Calculated properties

Heusler Co<sub>2</sub>MnGa (Fm-3m) by r2SCAN meta-GGA → ρ 8.81 g/cm^3, energy relative to the most stable decomposition products -1 meV atom⁻¹, cohesive energy per atom 4.09 eV atom⁻¹, D(E<sub>F</sub>) 0.59 per eV per atom
Tb<sub>16</sub>PdP<sub>15</sub> (Im-3m) by r2SCAN meta-GGA → ΔE<sub>f</sub> -1.8 eV atom⁻¹
ScMg2Au3 (P-3m1) by r2SCAN meta-GGA → ρ 10.45 g/cm^3, energy relative to the most stable decomposition products 8 meV atom⁻¹, cohesive energy per atom 3.67 eV atom⁻¹, D(E<sub>F</sub>) 0.42 per eV per atom
Rb2AgNbSe4 (Fddd), (0 1 1) surface plane by r2SCAN+rVV10 → surface energy 0.2 J/m^2
Cu2SnTe3 (Imm2), neutral Cu vacancy, Cu-rich by r2SCAN+rVV10 → defect formation enthalpy ΔH<sub>f</sub> 0.2 eV
Sm<sub>2</sub>GeB<sub>2</sub>O<sub>8</sub> (Pbcn) by r2SCAN meta-GGA → shear modulus μ 77 GPa, Young's modulus E 197 GPa
Hf<sub>12</sub>Mo<sub>4</sub>C<sub>15</sub>F (R3m), spin polarisation off by r2SCAN meta-GGA → volume per atom 12 Å³/atom
Zn<sub>2</sub>GaO<sub>2</sub>N (Cmc2<sub>1</sub>) by r2SCAN meta-GGA → volume per atom 12 Å³/atom
1T-HfSe2 (P-3m1), (0001) surface by r2SCAN+rVV10 → E<sub>vac</sub> − E<sub>VBM</sub> 5.9 eV
RbSr(CO<sub>3</sub>)F (P-6m2), (21-30)-oriented surface by r2SCAN meta-GGA → surface energy 0.5 J/m^2
Ca<sub>2</sub>Pt<sub>4</sub>Zn<sub>3</sub> (Cmce), (101)-oriented surface by r2SCAN meta-GGA → surface energy 1.3 J/m^2
MnFe (Pmma) by r2SCAN meta-GGA → volume per atom 13 Å³/atom
KOCN (Ima2) by PBE0 → ΔE<sub>f</sub> -1.0 eV atom⁻¹
Ta<sub>4</sub>AlC<sub>3</sub> (P6<sub>3</sub>/mmc) by r2SCAN meta-GGA → bulk modulus K 249 GPa; vs expt.: bulk modulus 261 GPa (powder, anvil cell compression)
Nb<sub>54</sub>C (P4/mmm), spin polarisation off by r2SCAN meta-GGA → ρ 8.50 g/cm^3, cohesive energy per atom 6.44 eV atom⁻¹, D(E<sub>F</sub>) 1.372 per eV per atom
Sb<sub>8</sub>Se<sub>9</sub>S<sub>3</sub> (P-1) by HSE06+D3 → calculated direct band gap 1.49 eV, calculated band-gap energy (incl. SOC) 1.34 eV, ρ 5.89 g/cm^3, energy relative to the most stable decomposition products 4 meV atom⁻¹